Computed values

Q: What does MACE-MPA-0 (machine-learned potential) give for ScPb2TaO6 (Pmm2) (remark: without LO-TO splitting)?
A: The ω_max(Γ) is 704 cm⁻¹.
When ScPb2TaO6 (Fm-3m) is measured, the highest zone-centre phonon is 823 cm⁻¹ (single crystal, Raman scattering).

Task: estimate the WC result for α-alane (AlH₃) (P = 4.5 GPa) (remark: without LO-TO splitting).
Answer: ω_max(Γ) 1903 cm⁻¹

Task: estimate the PBEsol result for SiO2 (Pna21) (remark: without LO-TO splitting).
Answer: ω_max(Γ) 1184 cm⁻¹
In experiments on SiO2 (rutile (stishovite), P42/mnm), the highest zone-centre phonon is 967 cm⁻¹ (Raman scattering).

Task: estimate the PET-OMat-S (machine-learned potential) result for hexagonal close-packed Y (remark: without LO-TO splitting).
Answer: ω_max(Γ) 141 cm⁻¹